DFT results

PBEsol run on ScRuB (space group #189) finished: V/N = 13 Å³ per atom
PBE run on La2ScAl3O9 (space group #65), at 8 GPa finished: longest Sc bond length in the first coordination shell = 2.635 Å, volume change = -3.726 %
PBEsol run on YbMn2Sb2 (space group #164) (remark: 4f moments left out) finished: largest local spin magnetic moment μ_spin = 3.653 μ_B [experimental value: ordered moment 3.6 μB (trigonal CaAl2Si2-type, for Mn, neutron diffraction)]
r²SCAN+D3(BJ) run on TaW2MoS8 (space group #156), uniaxial strain ε = -1.5% along [1-100] finished: density of states within about 0.4 eV of the Fermi energy = 0.164 states/eV per atom, strain energy per atom = 2.992 meV/atom, uniaxial stress σ (positive in tension) = -3.410 GPa
PBEsol run on thiospinel CuV2S4, at 3 GPa (remark: doubtful: the run may have ended in a false, metastable or unconverged electronic or spin state) finished: magnetic moment per atom = 0.3 μ_B/atom
PBEsol run on Ba2TiNbS6 (space group P-3m1), -1.6% uniaxial strain along [1-100] finished: average lateral strain = 0.390 %
PBEsol run on CoSe2 (space group #205), in the CoTe2 lattice finished: nearest-neighbor distance averaged over all atoms = 2.554 Å, mean bond length between the Se site and its 3 nearest neighbours = 2.570 Å
PBE run on CaNi5 (space group #191) finished: formation enthalpy = -0.1 eV atom⁻¹
rev-vdW-DF2 run on alpha-MnS, biaxially strained by +2.4% in the (001) plane (remark: not the ground state) finished: magnetic moment per atom = 2.2 μ_B/atom
PET-OMat-S (machine-learned potential) run on Cu3Al5 (space group Pmm2), -2.25% uniaxial strain along [001] finished: strain energy per atom = 2.342 meV/atom, uniaxial stress σ (positive in tension) = -2.568 GPa
PBE run on σ-Ta2Al (space group P42/mnm) finished: V/N = 17 Å³ per atom
PBEsol+D3(BJ) run on Ga3P2As (space group #156) finished: formation enthalpy = -0.3 eV atom⁻¹
PBE run on RhNiCu (space group I4mm) finished: formation enthalpy = 0.1 eV atom⁻¹
GFN1-xTB (tight binding) run on Ga5AlAs6 (space group #8) finished: V/N = 24 Å³ per atom
r2SCAN run on MgV2O4 (space group #88) finished: largest local spin magnetic moment μ_spin = 1.860 μ_B [experimental value: MgV2O4 (tetragonally distorted spinel, I-4m2): ordered moment 0.47 μB (for V, neutron diffraction)]
r2SCAN run on rock-salt InAs (remark: without LO-TO splitting) finished: highest Γ-point phonon frequency = 114 1/cm [experimental value: InAs (zinc blende, F-43m): highest zone-centre phonon 218.7 cm⁻¹ (300 K, micro-Raman backscattering)]
SevenNet-0 (machine-learned potential) run on Cd2SbBr (space group #156) finished: V/N = 36 Å³ per atom
PET-OMat-S (machine-learned potential) run on Be2Cd3S4Te (space group I-4m2) finished: V/N = 23 Å³ per atom
r²SCAN+rVV10 run on Ta2O5 (space group Cm) finished: directionally averaged hole effective mass (harmonic mean) = 2.228 m₀
PW91 run on Fe4CoPdNi2 (space group P4/mmm) finished: magnetic moment per atom = 1.8 μ_B/atom
PBEsol run on Ta2Nb3N5 (space group P-6m2) finished: formation enthalpy = -1.4 eV atom⁻¹
LDA run on layered perovskite Rb2MnF4 finished: largest local spin magnetic moment μ_spin = 4.776 μ_B
PBE+D3(BJ) run on CdPTe3 (space group #12) finished: V/N = 30 Å³ per atom
r2SCAN run on AgCuAl2 (space group #25), uniaxial strain ε = +1.5% along [001] finished: longest Ag bond length in the first coordination shell = 2.897 Å, average lateral strain = -0.452 %